Computed values

Calculations on tetragonal ordered Mg0.5Cd0.25Zn0.25S (P4mm) with PBEsol yield a lattice constant a of 3.686 Å, a lattice constant c of 10.42 Å, a density of 4.159 g/cm³, a mean distance to the nearest neighbour of 2.553 Å, a shortest distance from Zn to its first shell of neighbours of 2.500 Å and a longest distance from Zn to its first shell of neighbours of 2.606 Å. Calculations on orthorhombic C3NNb4 (Fmm2) with r2SCAN yield a lattice constant a of 5.720 Å, a lattice constant b of 6.066 Å, a lattice constant c of 10.49 Å, a density of 7.691 g/cm³ and a mean distance to the nearest neighbour of 2.247 Å. With PBEsol, we obtain for orthorhombic ordered Ta0.5Nb0.5N (Pmma) a lattice constant a of 5.537 Å, a lattice constant b of 2.951 Å, a lattice constant c of 5.112 Å, a density of 12.00 g/cm³ and a mean distance to the nearest neighbour of 2.193 Å. Calculations on orthorhombic MoO9W2 (Cmmm) ((001) in-plane biaxial strain of +2%) with PBEsol yield a lattice constant a of 7.551 Å, a lattice constant b of 13.04 Å, a lattice constant c of 3.793 Å, a density of 5.402 g/cm³, a mean distance to the nearest neighbour of 1.913 Å and a shortest distance from W to its first shell of neighbours of 1.897 Å. With PBEsol, we obtain for monoclinic ordered InBr0.25Cl0.25I0.5 (Cm) (1 GPa) a lattice constant a of 15.08 Å, a lattice constant b of 4.477 Å, a lattice constant c of 9.034 Å, a density of 5.596 g/cm³, a mean distance to the nearest neighbour of 3.043 Å and a shortest distance from In to its first shell of neighbours of 2.915 Å. With PBEsol, we obtain for O3-NaO2Rh ((0001) in-plane biaxial strain of -0.75%) a lattice constant a of 3.098 Å, a lattice constant c of 15.34 Å, a density of 6.168 g/cm³, a mean distance to the nearest neighbour of 2.132 Å, a shortest distance from Na to its first shell of neighbours of 2.364 Å and a longest distance from Na to its first shell of neighbours of 2.364 Å. As measured, unstrained NaO2Rh (R-3m) has a = 3.097, c = 15.527 Å (diffraction). Calculations on monoclinic ordered Si0.5Ge0.5 (Cm) (uniaxially strained by +3% along [100]) with PBEsol yield a lattice constant a of 11.26 Å, a lattice constant b of 3.900 Å, a lattice constant c of 12.85 Å, a density of 3.556 g/cm³, a mean distance to the nearest neighbour of 2.406 Å and a shortest distance from Ge to its first shell of neighbours of 2.400 Å. With PBE, we obtain for tetrataenite (FeNi) a lattice constant a of 2.511 Å, a lattice constant c of 3.583 Å, a density of 8.418 g/cm³ and a mean distance to the nearest neighbour of 2.511 Å. In the lab, FeNi (P4/mmm) shows a = 2.533, c = 3.582 Å (tetrataenite, X-ray diffraction). In the lab, FeNi (tetrataenite, P4/mmm) shows a density of 8.275 g/cm³ (calculated from cell). Calculations on Hf2TiVN4 (Cmmm) (+1% biaxial strain in the (001) plane) with PBEsol yield a lattice constant a of 6.213 Å, a lattice constant b of 8.782 Å, a lattice constant c of 3.065 Å, a density of 10.16 g/cm³, a mean distance to the nearest neighbour of 2.181 Å and a shortest distance from Hf to its first shell of neighbours of 2.182 Å. Calculations on tetragonal CoFe3Nd2Si4 (P-4m2) with PBE yield a lattice constant a of 3.997 Å and a lattice constant c of 9.806 Å. With PBE, we obtain for hexagonal BCo3LaNi (P6/mmm) a lattice constant a of 5.104 Å and a lattice constant c of 6.886 Å. Calculations on trigonal Al3In2N6Sc (P3m1) with PBEsol yield a lattice constant a of 3.290 Å, a lattice constant c of 16.30 Å, a density of 4.777 g/cm³ and a mean distance to the nearest neighbour of 1.972 Å. Calculations on trigonal ordered In0.75Ga0.25Se (P3m1) (uniaxially strained by -1.2% along [1-100]) with PBE+D3(BJ) yield a lattice constant a of 3.930 Å, a lattice constant c of 16.64 Å, a density of 5.407 g/cm³, a mean distance to the nearest neighbour of 2.607 Å, a shortest distance from In to its first shell of neighbours of 2.625 Å and a longest distance from In to its first shell of neighbours of 2.789 Å. Calculations on ErNi2Sn (P63/mmc) with PBE yield a lattice constant a of 5.396 Å and a lattice constant c of 16.44 Å. With PBE, we obtain for orthorhombic ordered SrZr0.5Hf0.5O3 (Amm2) a lattice constant a of 8.308 Å, a lattice constant b of 5.872 Å, a lattice constant c of 5.905 Å, a density of 6.237 g/cm³, a mean distance to the nearest neighbour of 2.184 Å and a shortest distance from O to its first shell of neighbours of 2.047 Å. With PBE+D3(BJ), we obtain for trigonal LiMo3S6 (P-3m1) (1.5 GPa) a lattice constant a of 3.190 Å, a lattice constant c of 17.60 Å, a density of 5.217 g/cm³, a mean distance to the nearest neighbour of 2.416 Å, a shortest distance from Mo to its first shell of neighbours of 2.404 Å and a longest distance from Mo to its first shell of neighbours of 2.447 Å.